First-principles data

With r²SCAN+D3(BJ)-ATM, we obtain for CaSiTeO6 in P-6c2 (remark: without LO-TO splitting) a highest Γ-point phonon frequency of 832 cm-1.
Calculations on SrIn2Se4 in I422 with optB88-vdW yield an incompressibility of 30 GPa.
With HISS, we obtain for AgCu2AsS4 in I-42m a calculated minimum direct energy gap of 2.198 eV and a reciprocal of the direction-averaged inverse hole effective mass of 0.475 m0.
Calculations on Ti2PdNi3Al2 in P-4m2 (+1.5% shear strain between [001] and [100]) with r2SCAN meta-GGA yield an average DOS within approximately ±0.2 eV of the Fermi level of 0.775 states/eV per atom, a strain energy per atom of 0.487 meV per atom and a shear stress of 1.058 GPa.
Calculations on Ag3InGa2O6 in C2/m with DFT (PBEsol) yield an isotropic aggregate VS of 2.431 km/s and a Debye temperature ΘD from the average sound velocity of 348.9 K.
With BLYP, we obtain for pyrochlore Lu2V2O7 in Fd-3m (+2.4% uniaxial strain along [110]) an average DOS within approximately ±0.4 eV of the Fermi level of 0.440 states/eV per atom, a spin polarization near the Fermi level of 98.80 % and a maximum site-projected spin moment of 1.011 μ_B. Experimentally, unstrained Lu2V2O7 (Fd-3m) has an ordered moment of 0.95 μB (powder, for V, 5 K, SQUID saturation moment per V).
Calculations on Sc2SbAsSe6 in Pm with DD-RSH-CAM yield a calculated energy band gap of 1.15 eV.
Calculations on IrPdNi2Ge2 in P4mm with WC yield an average DOS within approximately ±0.2 eV of the Fermi level of 0.425 states/eV per atom.
Calculations on PtNiGe in P4/nmm with PBEsol+DMFT yield a maximum dynamically screened moment of a d shell in the paramagnetic state of 0.030 μ_B, a largest instantaneous d-electron local moment of 0.960 μ_B and a quasiparticle mass enhancement of 1.119.
With r2SCAN meta-GGA, we obtain for SrAlInSnO6 in R3 (biaxially strained by +1% in the (11-20) plane) a lattice parameter along the a axis of 5.345 angstrom, a c-axis length of 17.89 angstrom, a ρ of 5.035 g/cm³, an avg. NN distance rNN of 2.039 angstrom, a minimum distance from In to its nearest neighbors of 2.102 angstrom and a longest In–neighbour distance in the first coordination sphere of 2.278 angstrom.
Calculations on BaSrZnGe in Amm2 (using the BaSrSnGe cell parameters) with r2SCAN meta-GGA (remark: doubtful) yield an electron-phonon coupling parameter of 1.181 and an electronic mean free path at T = 300 K of 1.536 nm.
Calculations on SrCo3Ga2 in P6/mmm (using the SrIr3Ga2 cell parameters) with r2SCAN meta-GGA yield an average DOS within approximately ±0.2 eV of the Fermi level of 0.619 states/eV per atom, a spin polarization near the Fermi level of -60.99 % and a maximum site-projected spin moment of 1.747 μ_B.
Calculations on AgAsO2 in P21/m with DFT (PBEsol) (remark: doubtful) yield a reciprocal of the direction-averaged inverse hole effective mass of 1.792 m0.
With PET-OMat-S (machine-learned potential), we obtain for VFeO3 in R3c a volume per atom of 10.6 Å3/atom.
With MACE-MPA-0 (machine-learned potential), we obtain for HfZrCo4 in F-43m a heat of formation of -0.34 eV per atom.
With SevenNet-0 (machine-learned potential), we obtain for AuAl3As2Se2 in P-4m2 a volume per atom of 24.3 Å3/atom.